First-principles data

TPSS run on Pd4Pt2Si3 (space group Amm2), substitutional Sb on the Si site (Sb_Si) (next to 5 Pd and 4 Pt), doped with 16.7% antimony finished: density of electronic states g(E) within roughly 0.4 eV on either side of the Fermi level = 0.208 states/eV per atom
HSE03 run on (11-20)-oriented Al4GaP5 surface (space group R3m), thickness t = 3.9 Å finished: electron affinity = 3.62 eV
DFT (r2SCAN) run on zircon-type hafnium(IV) silicate finished: calculated energy band gap = 5.99 eV; vs experiment: HfSiO4 (amorphous): band gap = 6.0 eV
PBE+D3(BJ) run on (11-20)-oriented Cd2SSe surface (space group P3m1), thickness t = 6.4 Å (remark: doubtful: it includes the strain energy of another functional's geometry) finished: E_surf = 0.46 J m-2
PBE+D3(BJ) run on (010)-oriented indium(II) telluride surface (space group C2/m), thickness t = 4.4 Å finished: calculated smallest direct gap = 0.970 eV; vs experiment: bulk InTe (tetragonal TlSe-type, I4/mcm): band gap = 0.4 eV (77 K, scanning tunnelling spectroscopy)
DFT (LDA) run on Sn4NiCo (space group P4/mmm), substitutional Ag on the Ni site (Ag_Ni), 1 out of 4 finished: density of electronic states g(E) within roughly 0.4 eV on either side of the Fermi level = 0.460 states/eV per atom
DFT (LDA) run on GaInO3 (space group R32) finished: highest phonon frequency at q = 0 for the cell used in the calculation = 643.3 cm^-1
DFT-PBE run on (10-11)-oriented ilmenite sodium metaantimonate surface, thickness t = 4.5 Å finished: E_surf = 0.78 J m-2